{"formula": "VRu2", "sg": "Immm", "xc": "vdW-DF3-opt1", "volume per atom [Å3/atom]": 13.4}
{"formula": "BaAg2TiF8", "sg": "P2/m, no. 10", "case": "under 2 GPa pressure", "xc": "r2SCAN", "volume per atom [Å3/atom]": 14.9}
{"formula": "Zr2TaNbO8F2", "sg": "P2, no. 3", "xc": "SevenNet-l3i5 (machine-learned potential)", "volume per atom [Å3/atom]": 13.8}
{"formula": "wurtzite AlAs", "case": "-3.6% strain applied along the [0001] axis", "measured": "unstrained AlAs (F-43m): volume 22.67 Å³/atom (diffraction)", "xc": "PBEsol", "volume per atom [Å3/atom]": 22.4}
{"formula": "In3GaP3As", "sg": "R3m, no. 160", "xc": "HSE06", "volume per atom [Å3/atom]": 25.0}
{"formula": "Au", "measured": "volume 16.88 Å³/atom (293 K, diffraction)", "xc": "r²SCAN+SOC", "volume per atom [Å3/atom]": 17.4}
{"formula": "BaMg3La2", "sg": "P4/mmm, no. 123", "xc": "PET-OMat-S (machine-learned potential)", "volume per atom [Å3/atom]": 34.3}
{"formula": "Ga2AlPAs2", "sg": "I-4m2", "case": "+1.6% biaxial strain in the (001) plane", "xc": "PET-OMAD-S (machine-learned potential)", "volume per atom [Å3/atom]": 22.2}
{"formula": "Sn2Zn4SeTe5", "sg": "P3m1", "xc": "PBEsol", "volume per atom [Å3/atom]": 24.5}
{"formula": "AuZnAl4", "sg": "I4_1/amd, no. 141", "xc": "SevenNet-0 (machine-learned potential)", "volume per atom [Å3/atom]": 18.4}
{"formula": "TiSTe", "sg": "P6_3mc, no. 186", "xc": "LDA", "volume per atom [Å3/atom]": 21.3}
{"formula": "InGaAl4P6", "sg": "P3m1, no. 156", "xc": "SevenNet-l3i5+D3(BJ) (machine-learned potential)", "volume per atom [Å3/atom]": 20.9}
{"formula": "MgZn2O3", "sg": "I-4m2, no. 119", "case": "under 6 GPa pressure", "xc": "PBEsol", "volume per atom [Å3/atom]": 11.4}
{"formula": "Nb3Pd", "sg": "Pm-3n", "xc": "LDA", "volume per atom [Å3/atom]": 16.8}
{"formula": "AgNiZn2", "sg": "P4/mmm, no. 123", "xc": "r2SCAN", "volume per atom [Å3/atom]": 13.5}
{"formula": "Cd3Zn4Se7", "sg": "R3, no. 146", "xc": "r²SCAN+rVV10", "volume per atom [Å3/atom]": 24.8}